Task: estimate the r²SCAN+rVV10 result for orthorhombic Nd4N2Te3 (Pnma) (remark: 4f levels left out).
Answer: gap slope with pressure -42.7 meV/GPa, computed gap slope with log volume 2.42 eV, computed least direct gap slope with log volume 3.20 eV and hydrostatic bulk modulus 56.8 GPa

Q: What does r²SCAN+rVV10 give for monoclinic K3CeU2Se6 (C2/m)?
A: The electron density of states mass is 0.75 m_e, the effective density of conduction states at 300 K is 1.6e+19 per cm³, the distance to the next conduction band of its spin is 0.22 eV, the distance to the conduction bottom of the other spin is 0.39 eV, the hole mass is 3.4 m_e and the hole density of states mass is 6.6 m_e.

Q: What does r²SCAN+rVV10 give for tetragonal BaSr2MgO (P4/mmm)?
A: The quadrupole coupling size (Sr) is 76.7 MHz, the highest NQR line (Sr) is 12.8 MHz, the field gradient Vzz (Mg) is -1.64 ×10²¹ V/m², the field gradient's asymmetry (Mg) is 0.00, the quadrupole coupling size (Mg) is 7.91 MHz and the highest NQR line (Mg) is 2.37 MHz.

Q: What does DFT-r2SCAN give for tetragonal SrIn4Sn4 (P4_2/nmc)?
A: The width of hyperbolic range is 0.00 eV and the mean interband ε2 from 800 to 2500 nm is 88.

Task: estimate the r²SCAN+rVV10 result for monoclinic Ge2SiSe4 (P2_1/c).
Answer: mean electron effective mass 0.59 m_e

Q: What does DFT-r2SCAN give for NdMg5Ni (Cmcm)?
A: The volume is 21.9 Å³/atom.
As measured, NdMg5Ni (Cmcm) has a volume of 22.02 Å³/atom (293 K, diffraction).

Q: What does DFT-r2SCAN give for orthorhombic NbRhZn (Imm2)?
A: The permittivity at 633 nm (ε1) is 3.6 and the permittivity at 633 nm (ε2) is 20.

Q: What does DFT-r2SCAN give for cubic Mo3PtN (Pm-3m)?
A: The interband ε2 (3 eV) is 13 and the interband ε2 (5 eV) is 11.